Simulation summary

| compound | space group | system | experimental value | functional | volume per atom [Å3/atom] |
|---|---|---|---|---|---|
| RhPtTi2 | P4/mmm | - | - | r2SCAN | 15.2 |
| ordered Sc0.5Ga0.5N | R-3m | -0.5% biaxial strain in the (0001) plane | - | PBEsol | 10.2 |
| 2H-GeC | - | - | - | PBEsol | 12.0 |
| B2 ScZn | - | - | volume = 18.80 Å³/atom (diffraction) | LDA | 17.2 |
| half-Heusler ScAuSn | - | at 0.5 GPa | ScAuSn (F-43m) at ambient pressure: volume = 22.04 Å³/atom (diffraction) | r2SCAN | 22.4 |
| HfTaN2 | P-6m2 | - | - | r2SCAN | 11.1 |
| Ta2VWC2 | P3m1 | - | - | MACE-MPA-0 (machine-learned potential) | 12.9 |
| TiCuCoAl | P4mm | - | - | PBEsol | 12.7 |
| HfZr2N3 | I4/mmm | - | - | PET-OMAD-S (machine-learned potential) | 11.6 |
| Cd2ZnSe3 | I-4m2 | - | - | PBEsol | 26.2 |
| A15 Mo3Al | Pm-3n | - | - | PET-OMAD-S (machine-learned potential) | 14.9 |
| IrSe2 | P42/mnm | - | IrSe2 (Pnma): volume = 19.35 Å³/atom (diffraction) | PBEsol | 20.4 |
| cubic perovskite LiBaF3 | - | +1% uniaxial strain along [001] | - | PET-OMat-S (machine-learned potential) | 13.3 |
| CaGa | Cmcm | - | - | PBE | 26.3 |
| fcc Rh | - | - | volume = 13.75 Å³/atom (diffraction) | PET-OMAD-S (machine-learned potential) | 13.5 |
| ordered AlAs0.25P0.75 | P-43m | - | - | GFN1-xTB (tight binding) | 21.4 |
| hexagonal graphite (C) | - | - | volume = 8.82 Å³/atom (diffraction) | rev-vdW-DF2 | 8.7 |
| delafossite CuRhO2 | - | - | volume = 11.71 Å³/atom (diffraction) | PET-OMAD-S (machine-learned potential) | 11.5 |
| Ge2STe | R3m | +0.75% biaxial strain in the (0001) plane | - | rev-vdW-DF2 | 24.0 |
| ordered AlAs0.5Sb0.5 | P-4m2 | at 3 GPa | - | PBEsol | 24.9 |
| Ba2SeS | P4/mmm | - | - | revTPSS | 34.8 |
| Zn2STe | P3m1 | - | - | PET-OMAD-S (machine-learned potential) | 23.5 |
| ordered In0.5Al0.5P0.5As0.5 | P3m1 | - | - | PBE+D3(BJ) | 24.3 |
| Mo3Au | Fm-3m | - | - | LDA | 15.5 |
| TaMo | Cmmm | - | - | PET-OMAD-S (machine-learned potential) | 16.4 |
| CuAu-ordered In0.5Ga0.5P | - | - | - | LAK | 23.7 |
| hexagonal Na3Sb | P6_3/mmc | - | volume = 29.48 Å³/atom (diffraction) | PBE | 29.9 |
| bcc Mo | - | - | volume = 15.59 Å³/atom (diffraction) | PBEsol | 15.4 |
| AgCuSn | R3m | - | - | PET-MAD-S 1.6 (machine-learned potential) | 18.1 |
| LaPt2B2C | I4/mmm | - | - | r2SCAN | 13.5 |
| zinc-blende InSb | F-43m | - | volume = 34.12 Å³/atom (diffraction) | LDA | 33.2 |
| LaPd2Ge2 | I4/mmm | - | - | SCAN | 19.2 |